Calculated properties

compound	space group	system	experiment	functional	remark	result
calcite-type scandium borate	-	-	-	SCAN	-	average electron effective mass 1.45 m_e
Hf2Pb3C3Sn2	R3m	at 2 GPa	-	r2SCAN	-	calculated energy band gap 0.00 eV
LiGeNbO5	Pnma	-0.5% uniaxial strain along [100]	unstrained LiGeNbO5 (Pnma): volume = 12.18 Å³/atom (diffraction)	PET-OMAD-S (machine-learned potential)	-	average volume per atom 12.2 Å³/atom
Sc3AlO6	R-3	on the lattice of AlIn3O6	-	r2SCAN	-	average electron effective mass 2.95 m_e
TiGeO4	Cmmm	constrained to the SnGeO4 lattice	-	MACE-MPA-0 (machine-learned potential)	-	compression modulus 136 GPa
ordered Nb1.5Ta1.5Al	Pmm2	-	-	PBEsol	-	average volume per atom 17.1 Å³/atom
Co3Bi2S2	C2/m	-	-	SevenNet-0 (machine-learned potential)	-	compression modulus 29 GPa
VNbSi2	R-3m	-	-	revTPSS	-	near-Fermi-level density of states (DOS, window half-width ≈ 0.2 eV) 0.815 states/eV per atom; average electron speed at the Fermi level 3.869 10⁵ m/s
Ti2Si	R-3m	-	-	rev-vdW-DF2	-	c33 158.7 GPa; c44 85.61 GPa
wurtzite gallium arsenide	P6_3mc	uniaxially strained by +2.4% along [11-20]	-	PET-OMAD-S (machine-learned potential)	-	strain energy 3.706 meV/atom; applied uniaxial stress (σ > 0 for tension) 2.185 GPa
VNbMo2O10	P4mm	under +1.2% shear between [001] and [100]	-	r2SCAN	-	net magnetization 0.01 μB per atom
ZrTi2N3	P-3m1	17% unlike-species pairs, P3m1 ordering	-	vdW-DF-cx	-	average volume per atom 10.3 Å³/atom
MnFe2Ni3	P4/mmm	-	-	LDA	-	average volume per atom 10.2 Å³/atom
Zn3TlPAs2	P-6m2	-	-	PET-OMat-S (machine-learned potential)	-	average volume per atom 22.4 Å³/atom
beta-Si3N4	P63/m	-1.2% biaxial strain in the (0001) plane	unstrained Si3N4 (P63/m): highest zone-centre phonon = 1047 cm⁻¹ (Raman)	non-SCC DFTB (tight binding)	without LO-TO splitting	maximum zone-center phonon frequency (no LO-TO splitting) 1195 1/cm
CuPt-ordered GaP0.5As0.5	-	ε = +1.5% along [11-20], all other strain components zero	-	GFN1-xTB (tight binding)	without LO-TO splitting	maximum zone-center phonon frequency (no LO-TO splitting) 299 1/cm